Calculated properties

SCAN gives YbIn3 (Pm-3m) an a of 4.572 Å. When it is measured, a = 4.616 Å (diffraction). r2SCAN+U predicts that YMO (YMnO3) (P6_3cm) has an a of 6.138 Å and a cell length c of 11.446 Å. When it is measured, a = 6.142, c = 11.401 Å (hexagonal ferroelectric, 293 K, powder neutron diffraction). optB86b-vdW gives AlB2-type magnesium diboride an a of 3.076 Å and a cell length c of 3.506 Å. When it is measured, a = 3.086, c = 3.522 Å (hexagonal). LDA gives zinc selenite (ZnSeO3) (Pbca) an a of 6.080 Å, a lattice parameter b of 11.854 Å and a cell length c of 7.018 Å. Experimentally, ZnSeO3 (Pbca) has a = 6.225, b = 11.976, c = 7.188 Å (diffraction, on the paper's own axes). r2SCAN0 gives GdPd3 (Pm-3m) an a of 4.105 Å. In experiments on it, a = 4.085 Å (304 K, X-ray diffraction). r2SCANh predicts that marcasite-type osmium diphosphide has an a of 5.090 Å, a lattice parameter b of 5.896 Å and a cell length c of 2.928 Å. In the lab, it shows a = 5.101, b = 5.902, c = 2.918 Å (on the paper's own axes). optB86b-vdW gives rhenium(III) chloride (ReCl3) (R-3m) an a of 10.228 Å and a cell length c of 20.247 Å. In experiments on it, a = 10.27, c = 20.37 Å. HSE06+D3 gives xenotime yttrium orthophosphate an a of 6.849 Å and a cell length c of 5.987 Å. Measurements on it find a = 6.894, c = 6.052 Å (tetragonal).